{"compound": "InGaP2", "space_group": "Amm2", "method": "PBEsol", "energy difference ΔE with respect to the Pmn21 ordered configuration [meV/atom]": 10.10}
{"compound": "Ru4Pt", "space_group": "P-3m1", "method": "PET-OMat-S (machine-learned potential)", "arithmetic mean of the Voigt and Reuss shear moduli [GPa]": 111.2, "VRH Young's modulus [GPa]": 294.6, "c11 [GPa]": 496.3, "c12 [GPa]": 179.1, "c13 [GPa]": 166.6, "c33 [GPa]": 507.2}
{"compound": "ZrSnP2Cl2", "system": "sheet", "method": "r2SCAN", "remark": "doubtful", "valence band maximum below the vacuum level [eV]": 5.94}
{"compound": "CuCoPtNi", "space_group": "Pmmm", "system": "+1.5% biaxial strain in the (100) plane", "method": "EAM (force field)", "strain energy per atom [meV/atom]": 2.341, "average in-plane stress (tensile positive) [GPa]": 2.047}
{"compound": "RuIrNiCu", "space_group": "Pmm2", "system": "uniaxial [100] strain of -1.5%", "method": "LDA (VWN)", "average DOS within approximately ±0.2 eV of the Fermi level [states/eV per atom]": 0.992, "average band velocity magnitude at E_F [10⁵ m/s]": 3.051}
{"compound": "iridium oxide (IrO2)", "system": "freestanding sheet", "method": "PBEsol", "ΔE_f [eV per atom]": -0.60}
{"compound": "LiAg2", "space_group": "P6/mmm", "method": "PBEsol", "average DOS within approximately ±0.2 eV of the Fermi level [states/eV per atom]": 0.282, "average band velocity magnitude at E_F [10⁵ m/s]": 11.14}
{"compound": "kappa-alumina", "system": "+2% (001) biaxial strain, out-of-plane dimension fixed", "method": "r2SCAN", "remark": "doubtful", "hole eff. mass (directional harmonic avg.) [mₑ]": 1.619}
{"compound": "MnP-type NiSi", "space_group": "Pnma", "system": "-2% biaxial strain in the (010) plane", "method": "PBEsol", "remark": "doubtful: the k-mesh, or the interpolation on it, may be too coarse", "average DOS within approximately ±0.2 eV of the Fermi level [states/eV per atom]": 0.235}
{"compound": "EuZn3Al7", "space_group": "R-3c", "method": "PBE+U", "maximum local spin moment [μB]": 6.710}
{"compound": "carbon (C)", "system": "freestanding sheet, uniaxial strain of +1.2% in the sheet plane, transverse to the shortest primitive vector", "method": "SCAN", "valence band maximum below the vacuum level [eV]": 4.28}
{"compound": "AlAg", "space_group": "R-3m", "method": "PBEsol", "remark": "doubtful: it includes the strain energy of another functional's geometry", "energy difference ΔE with respect to the P4/mmm phase [meV/atom]": -42.18}
{"compound": "VNbS2Se2", "space_group": "P3m1", "method": "r2SCAN+D3(BJ)-ATM", "remark": "doubtful: it includes the strain energy of another functional's geometry", "ΔE_f [eV per atom]": -1.03}
{"compound": "Nb2CN", "space_group": "P4/nmm", "method": "PET-MAD-S 1.6 (machine-learned potential)", "volume per atom [Å3/atom]": 11.1}
{"compound": "W2MoSi6", "space_group": "C222", "system": "uniaxial [001] strain of -0.5%", "method": "optB88-vdW", "volume per atom [Å3/atom]": 13.7}
{"compound": "Rh3Si2", "space_group": "P-3m1", "system": "-2% biaxial strain parallel to (0001)", "method": "r2SCAN", "remark": "without LO-TO splitting", "highest-frequency Γ mode without LO–TO splitting [cm-1]": 394}
{"compound": "rubidium hexafluorophosphate (RbPF6)", "space_group": "R-3", "method": "r2SCAN", "effective mass of electrons [mₑ]": 0.57}
{"compound": "Mg3Cd3Zn2O8", "space_group": "Pmm2", "method": "PBE", "effective mass of electrons [mₑ]": 0.19}
{"compound": "ScAl5N6", "space_group": "C2/m", "system": "uniaxial [010] strain of -2%", "method": "PBEsol", "effective mass of electrons [mₑ]": 0.46}
{"compound": "TaSbO5", "space_group": "I4mm", "method": "PBEsol", "remark": "doubtful", "hole eff. mass (directional harmonic avg.) [mₑ]": 1.443}
{"compound": "Ta3Co3Ge2Si", "space_group": "P-6", "method": "SevenNet-l3i5 (machine-learned potential)", "ΔE_f [eV per atom]": -0.45}
{"compound": "AlGaB2N4", "space_group": "Amm2", "system": "uniaxial [001] strain of -1%", "method": "HSE06@PBE", "calculated band gap [eV]": 4.50}
{"compound": "LiLuO2", "space_group": "I41/amd", "method": "SevenNet-0+D3(BJ) (machine-learned potential)", "ΔE_f [eV per atom]": -3.16}
{"compound": "sillimanite (Al2SiO5)", "space_group": "Pnma", "method": "SevenNet-l3i5 (machine-learned potential)", "volume per atom [Å3/atom]": 10.7, "measured": "volume 10.35 Å³/atom (diffraction)"}